Computed values

Formula, Symmetry, Functional, Remark, Mean atomic volume [Å^3/atom], experiment
demicheleite-(I) (BiSI), Pnma, SevenNet-l3i5+D3(BJ) (machine-learned potential), -, 29.7, volume = 29.62 Å³/atom (diffraction)
Sr2TiMnO6, "P4/mmm, tetragonal", PET-OMat-S (machine-learned potential), not the ground state, 12.0, -